Computed values

Compound	Space group	System	Functional	Remark	Calculated bandgap energy [eV]	experiment
Zn2MgO3	Cmc21	-	HSE	-	3.41	Zn2MgO3 (alloy, P63mc): band gap 3.99 eV (film, optical transmission)
PtLuP	Pnma	-	r²SCAN	-	0.00	-
Cu3Ir3S8	R-3m	-	r²SCAN	-	0.00	-
WSrN3	P1	-	G0W0 with spin-orbit coupling	-	1.95	-
BeB2C2	Pmmn	start: r²SCAN	GW (G0W0 from r²SCAN)	-	1.34	-
LiCdBO3	P-1	-	HSE06+D3	-	4.37	-
BaMg2(PO4)2	P-3	-	DD-r²SCANH with spin-orbit coupling	-	9.19	-
BiScS2	P21/m	-	HSE	-	0.00	-
Ru3TaH	Pm-3m	-	HSE	-	0.00	-
SnB4O7	Pmn21	-	HSE	-	4.80	-
Ti15CrPb16O48	I4/mmm	-	r²SCANh	-	1.32	-
CdCu2SiSeS3	Cm	-	DD-r²SCANH with spin-orbit coupling	-	2.22	-
Al4ZnS7	Pmn21	-	HSE	-	4.19	-
ScKTe2	R-3m	-	HSE	-	1.56	-
Sb2OSe2	C2/m	-	r²SCAN+rVV10	-	1.08	-
InGd3N	Pm-3m	-	r²SCAN+rVV10	-	0.00	-
SrCaGe	Pnma	-	G0W0 with spin-orbit coupling	-	1.01	-
Sb4Te3Se3	Cm	-	rev-vdW-DF2	-	0.13	Sb2Se1.5Te1.5 (alloy): optical gap 0.09 eV (optical properties)
Ga3CoHoGe	I4/mmm	-	r²SCAN+rVV10	4f levels left out	0.00	-
MnHgCl4	P2/m	-	HSE	-	3.08	-
NbO5As	P4/n	-	HSE	-	4.84	-
WInO4	P-1	-	r²SCAN	-	0.77	-
TiSn15O32	Fmmm	-	r²SCANh	-	3.06	-
Ta16GaBa7O48	Cm	-	B3LYP	-	1.97	-
Ca2CrO4	Pnma	-	r²SCAN+U	-	1.80	-
orthorhombic aluminum molybdate	-	-	HSE	-	5.29	-
Pd8Au2Tl	C2/m	-	r²SCAN	-	0.00	-
TaZrHf14O32	P1	-	r²SCAN	-	0.56	-
pyrite-type OsS2	Pa-3	-	HSE	-	0.75	optical gap 2.0 eV (298 K)
Sn2Ag3Si3P6	I-43m	-	HSE	-	0.48	-
Mg3V2O8 (magnesium orthovanadate)	Cmce	-	HSE	-	4.96	optical gap 3.85 eV (fundamental absorption boundary, optical absorption)
AgNb8Ti7C16	P-1	-	r²SCAN	-	0.00	-